Calculated properties

formula  symmetry  case  method  remark  result  experiment
Na2SrGeBr6  R3  on the lattice of Na2SrSnBr6  r2SCAN+rVV10+SOC  -  theoretical band-gap energy 3.86 eV  -
YNbN₂  R3̄m  -  GGA-PBEsol  -  theoretical band-gap energy 0.00 eV  -
OsHBr₆  C2/m  under 4 GPa  TASK  -  maximum spin magnetic moment on a single atom 1.826 μB  -
LiScAlBiO₆  R3  uniaxial strain ε = +1.5% along [11̄00]  HSE  -  theoretical Eg (direct) 2.752 eV  -
Ta2W7  P-3m1  -  GGA-PBEsol  -  DOS within ~0.2 eV of EF 0.348 states/eV per atom; modulus of rigidity (Hill average) 138.6 GPa; aggregate Young's modulus Y (VRH) 360.1 GPa; C11 477.7 GPa; C12 199.8 GPa; C13 220.0 GPa  -
Ba₃Au₂Zn₂As₄  P3̄m1  -  SevenNet-l3i5 (machine-learned potential)  without LO-TO splitting  highest-frequency Γ mode without LO–TO splitting 165 cm-1  -
tetragonal LaVO4  I41/amd  -  HSE  -  theoretical band-gap energy 4.58 eV  LaVO4 (monoclinic monazite, P21/c): band gap 3.4 eV (powder, 300 K, diffuse reflectance)
HfMoSn₂S₈  C2/m  (010) biaxial strain, ε = +1.5%  GGA-PBEsol  -  average volume per atom 22.8 Å3/atom  -
La₂Zr₂O₅Te₂  I4/mmm  -  LDA  doubtful: it includes the strain energy of another functional's geometry  formation energy -3.13 eV atom⁻¹  -
Zr2Zn2GaAl  P-6m2  -  HSE  -  average volume per atom 17.4 Å3/atom  -
rhombohedral Al₄C₃  -  uniaxial strain ε = -2.4% along [112̄0]  PET-OMAD-S (machine-learned potential)  -  mean κ_lat (T = 300 K) 22.45 W/(m K); in-plane (⊥ c) lattice thermal conductivity at 300 K 24.68 W/(m K); lattice thermal conductivity in the c direction at 300 K 17.99 W/(m K); mean phonon thermal conductivity κph at 300 K, excluding phonon-isotope scattering 22.51 W/(m K)  -
Cd₂Zn₃S₄Se  I4̄m2  -  PET-MAD-S 1.6 (machine-learned potential)  -  formation energy -0.91 eV atom⁻¹  -
CrB-type YSi  -  uniaxial strain ε = +0.8% along [100]  OFR2  -  DOS within ~0.2 eV of EF 0.502 states/eV per atom; average vF 4.526 10⁵ m/s; energy relative to the unstrained structure 0.498 meV/atom; stress along the uniaxial loading direction (positive for tension) 1.130 GPa  -
Cu2SbTe  P-6m2  -  mBEEF  -  formation energy -0.03 eV atom⁻¹  -
Hg2Cd3S2Te3  Imm2  -  PET-MAD-S 1.6 (machine-learned potential)  -  bulk modulus K 45 GPa  -
inverse Heusler Mn₂FeGa  F4̄3m  -  r²SCAN  doubtful  lattice parameter along the a axis 5.844 Å; mean distance to the closest neighbouring atom 2.531 Å; shortest Mn–X distance (X in the first shell) 2.531 Å; maximum distance from Mn to its first-shell neighbors 2.531 Å  -
KRb2YI6  R-3  -  PET-OMat-S (machine-learned potential)  -  elastic Debye temperature θD 89.45 K  -
KLaZr2O6  Imm2  -  HSE  -  density 5.466 g/cm3; mean distance to the closest neighbouring atom 2.165 Å; lattice parameter along the a axis 5.848 Å; lattice parameter b 8.156 Å; cell length c 5.815 Å; ⟨d⟩ from the Zr site to its 6 NNs 2.100 Å  -
RbCdP  P6₃/mmc  -  r²SCAN  -  density 4.209 g/cm3; mean distance to the closest neighbouring atom 2.931 Å; lattice parameter along the a axis 4.417 Å; cell length c 10.69 Å; ⟨d⟩ from the Rb site to its 12 NNs 3.694 Å  -
Na₃WO₃F₃  R3  uniaxial strain ε = +1.2% along [0001]  GGA-PBEsol  -  energy relative to the unstrained structure 0.319 meV/atom; stress along the uniaxial loading direction (positive for tension) 0.638 GPa  -
AlVO₄  F4̄3m  (001) biaxial strain, ε = -2%  HSE06+BSE  -  binding energy of the lowest Q = 0 exciton 2.826 eV; optical gap (lowest bright exciton) 2.875 eV  -
CdSn₄S₅  I4  -  GGA-PBEsol  -  lowest zone-center optical phonon frequency (negative if imaginary) 11.27 cm-1  -
ScLaPt₂Al₂  P3̄m1  under 4 GPa  BLYP  -  DOS within ~0.2 eV of EF 0.741 states/eV per atom  -
Sn2Pt2S7Te  Cm  -  MACE-MPA-0+D3(BJ) (machine-learned potential)  -  average volume per atom 22.2 Å3/atom  -